With optPBE-vdW, we obtain for ceria (CeO2) in Fm-3m (+1.5% biaxial strain in the (111) plane) an energy difference ΔE with respect to the unstrained lattice of 3.558 meV atom⁻¹ and an avg. in-plane stress (+ = tension) of 2.947 GPa.
With LDA, we obtain for BeAuVO4 in I-4 an enthalpy of formation of -1.99 eV atom⁻¹.
Calculations on Y3RuNi2 in P4/mmm (keeping the Y3RuAu2 lattice) with optB88-vdW yield a DOS near E_F (about ±0.2 eV) of 0.598 states/eV per atom.
Calculations on AuCu5In2 in I4/mmm with MACE-MPA-0 (machine-learned potential) yield a bulk modulus K of 111 GPa.
With rVV10, we obtain for H3BOF4 in P-1 a computed lowest direct band-gap energy E_dir of 7.554 eV.
Calculations on B19 TiPt in Pmma (+1.5% uniaxial strain along [001]) with HSE06 yield a DOS near E_F (about ±0.2 eV) of 0.677 states/eV per atom, a mean Fermi velocity ⟨v_F⟩ of 4.357 10⁵ m/s, an energy difference ΔE with respect to the unstrained lattice of 2.993 meV atom⁻¹ and a uniaxial stress (+ tensile, − compressive) of 4.062 GPa.
Calculations on Ga2Al4PNAs4 in Cm with LAK (remark: doubtful) yield a reciprocal of the direction-averaged inverse hole effective mass of 0.286 m₀.
With PBEsol, we obtain for YCo2Ag in P4/mmm a DOS near E_F (about ±0.2 eV) of 1.096 states/eV per atom, a mean Fermi velocity ⟨v_F⟩ of 2.257 10⁵ m/s, a spin polarization ratio near the Fermi energy of -86.04 %, a shear modulus (VRH average) of 55.27 GPa, an aggregate Young's modulus Y (VRH) of 144.5 GPa and an elastic constant C11 of 187.0 GPa.
With r2SCAN+D3(BJ), we obtain for ordered Hf0.25Zr0.75Se1.5Te0.5 in P3m1 ((0001) plane strained biaxially by +1.5%) a softest optical mode frequency at q = 0 (negative if unstable) of 15.45 cm-1.
With r2SCAN, we obtain for NaYSe2 in P-3m1 a calculated density of 4.317 g cm⁻³, an average nearest-neighbor distance of 2.920 Å, a lattice constant a of 4.082 Å, a c-axis lattice parameter of 7.194 Å and an average Y-site bond length (6 nearest neighbors) of 2.873 Å.
With PET-OMAD-S (machine-learned potential), we obtain for WAlS4 in P21/c a bulk modulus K of 49 GPa.
Calculations on SnCdS2 in P3m1 with r2SCAN yield a calculated density of 4.738 g cm⁻³, an average nearest-neighbor distance of 2.599 Å, a lattice constant a of 4.102 Å, a c-axis lattice parameter of 7.099 Å and an average Cd-site bond length (10 nearest neighbors) of 3.444 Å.
Calculations on IrNi2InB in P4/mmm with PBEsol yield an enthalpy of formation of -0.20 eV atom⁻¹.
Calculations on In4BiSb3 in I4mm (at 1.5 GPa) with PBEsol yield a softest optical mode frequency at q = 0 (negative if unstable) of 33.82 cm-1.
Calculations on TaAu4 in C2/m with PBEsol yield an average Ta-site bond length (12 nearest neighbors) of 2.869 Å.
Calculations on Mn2NiMoO6 in R3 with PBEsol (remark: without LO-TO splitting) yield a highest-frequency Γ mode without LO–TO splitting of 579 cm-1.
Calculations on ScRuGa5 in P4/mmm with r2SCAN (remark: without LO-TO splitting) yield a highest-frequency Γ mode without LO–TO splitting of 276 cm-1.
In experiments on unstrained Ti2N (P42/mnm), the volume is 12.37 Å³/atom (diffraction). With GFN1-xTB (tight binding), we obtain for ε-Ti2N in P42/mnm (-1.5% uniaxial strain along [110]) a mean atomic volume of 12.3 Å3/atom.
With PBEsol, we obtain for ordered Mg0.5Zn0.5Te in Pmc21 ((100) plane strained biaxially by +2.4%) a mean atomic volume of 31.5 Å3/atom.
Calculations on ordered Mg0.5Cd0.5S in R3m ((0001) plane strained biaxially by +0.75%) with mBEEF yield a mean atomic volume of 24.4 Å3/atom.
Calculations on CaGaAlS4 in Cmcm with LDA (remark: doubtful) yield a reciprocal of the direction-averaged inverse hole effective mass of 1.342 m₀.
With OFR2, we obtain for BaMg6Al2 in P4/mmm a DOS near E_F (about ±0.2 eV) of 0.398 states/eV per atom.
With r2SCAN+D3(BJ)-ATM, we obtain for Zr2TiS3H3Cl3 in Cm a low-frequency dielectric constant of 10.5.
Calculations on RhPdZnGa in P4mm with PET-OMat-S (machine-learned potential) yield a bulk modulus K of 153 GPa.